Computed values

When AlPO4·H2O (P1, #1) is calculated with r2SCAN, the electronic dielectric permittivity ε_el (r2SCAN meta-GGA) is 2.28.
When Ti3Te (I-4, #82) is calculated with r2SCAN, the ρ is 6.13 g/cm^3, the signed distance to the hull of all other phases (positive above) is 11 meV/atom, the E_coh per atom is 4.50 eV per atom and the DOS at the Fermi level is 0.71 per eV per atom.
When MnCoYSrO6 (P-1, #2) is calculated with r2SCAN+U, the ρ is 5.76 g/cm^3 and the signed distance to the hull of all other phases (positive above) is 39 meV/atom.
When Pr3Lu2Au4 (P63/mcm) is calculated with r2SCAN (remark: 4f moments left out), the net spin moment is 0.00 μ_B/atom.
We ran r2SCAN+rVV10 on TaTiS (P4/nmm, #129) and found that its formation energy is -1.05 eV per atom.
When AgBiC2O6 (R-3, #148) is calculated with r2SCAN+rVV10, the formation energy is -1.26 eV per atom.
We ran r2SCAN+U on CoNiKF6 (P42/mmc, #131) and found that its formation energy is -2.42 eV per atom.
When USrF6 (P42/m, #84) is calculated with r2SCAN+rVV10, the V/N is 15.1 Å^3/atom.
We ran r2SCAN+rVV10 on NbNBr (P21/m, #11) (spin polarisation off) and found that its V/N is 19.2 Å^3/atom.
We ran r2SCAN on U11C4S4 (C2/m) and found that its highest magnetic moment on any atom is 2.03 μB, its net magnetization is 0.00 T, its magnitude of the spin polarization at the Fermi level is 0.0 % and its E(lowest non-FM order) − E(FM) is -5 meV per magnetic atom.
When BiTh2 (P4/nmm, #129) is calculated with r2SCAN+rVV10, the net spin moment is 0.00 μ_B/atom.
When Ce3Si2 (P4/mbm, #127) is calculated with r2SCAN (remark: the magnetic order is undecided), the highest magnetic moment on any atom is 1.14 μB, the net magnetization is 0.00 T, the magnitude of the spin polarization at the Fermi level is 0.0 % and the E(lowest non-FM order) − E(FM) is -1 meV per magnetic atom.
When tellurium(II) bromide (P21/c, #14) is calculated with r2SCAN with spin-orbit coupling, the r2SCAN+SOC band gap is 0.90 eV.
We ran r2SCAN on Ni20Sc3B6 (Fm-3m, #225) and found that its net spin moment is 0.00 μ_B/atom.
When LuLiO2 (Pmmn, #59) is calculated with PBEsol, harmonic, the lowest zone-centre optic phonon wavenumber calculated with PBEsol (negative when imaginary) is 92 cm^-1, the highest Γ-point phonon frequency without LO-TO splitting (PBEsol) is 554 cm^-1, the lowest cell-doubling zone-boundary phonon frequency from PBEsol (imaginary frequencies given as negative) is 42 cm^-1, the most negative phonon frequency (PBEsol, 0 if no imaginary modes) is 0 cm^-1, the ω_max (PBEsol phonons) is 657 cm^-1 and the mean vibrational frequency calculated with the PBEsol functional is 310 cm^-1.
When GdNiIr4 (P63/mmc) is calculated with r2SCAN, the net spin moment is 1.13 μ_B/atom.
We ran r2SCAN on monoclinic ReO2 (P21/c) and found that its formation energy is -1.56 eV per atom. In experiments on ReO2 (P21/c), the formation enthalpy is -432.6 kJ/mol (monoclinic, 298 K).
When TiCuSn (P63mc) is calculated with r2SCAN, the ρ is 7.59 g/cm^3, the signed distance to the hull of all other phases (positive above) is 9 meV/atom, the E_coh per atom is 4.18 eV per atom and the DOS at the Fermi level is 0.45 per eV per atom.
We ran DD-r2SCANH on AlNa3P2 (Ibam, #72) and found that its computed VBM–CBM gap is 2.73 eV.
When FeCsS2 (Immm, #71) is calculated with PBE, the V/N is 29.8 Å^3/atom. In the lab, it shows a volume of 28.79 Å³/atom (diffraction).
We ran r2SCAN on AgTlTe (Pnma, #62) and found that its ρ is 8.54 g/cm^3, its signed distance to the hull of all other phases (positive above) is -12 meV/atom and its E_coh per atom is 2.67 eV per atom.
We ran PBE on ReLi5N4 (Pmmn, #59) and found that its formation energy is -0.68 eV per atom.
We ran r2SCAN+rVV10 on KLiSi2O5 (P21) and found that its computed VBM–CBM gap is 5.53 eV.
We ran PBE on BaAl2Si2 (I4/mmm) and found that its ρ is 3.64 g/cm^3, its signed distance to the hull of all other phases (positive above) is 10 meV/atom, its E_coh per atom is 3.88 eV per atom and its DOS at the Fermi level is 0.21 per eV per atom.
When BaB2O3F2 (P31m) is calculated with r2SCAN, the electronic dielectric permittivity ε_el (r2SCAN meta-GGA) is 2.73.
When PbGeTe2 (R3m, #160) is calculated with r2SCAN+rVV10, the ρ is 7.29 g/cm^3 and the E_coh per atom is 3.27 eV per atom.
We ran r2SCAN on La3Ni2Sn7 (Cmmm) and found that its G is 44 GPa and its E-modulus is 110 GPa.
When CeRhAl4Si2 (P4/mmm) is calculated with PBE, the net spin moment is 0.00 μ_B/atom.
When aluminum chloride oxide (Pca21, #29) is calculated with r2SCAN+rVV10, the computed VBM–CBM gap is 4.77 eV.
We ran PBE on cubic barium lead oxide and found that its net spin moment is 0.00 μ_B/atom.
We ran r2SCAN on Al2SiO2N2 (Cmc21, #36) and found that its net spin moment is 0.00 μ_B/atom.
We ran r2SCAN+U on VCoO3F (P21/m, #11) and found that its computed minimum direct band gap is 2.42 eV.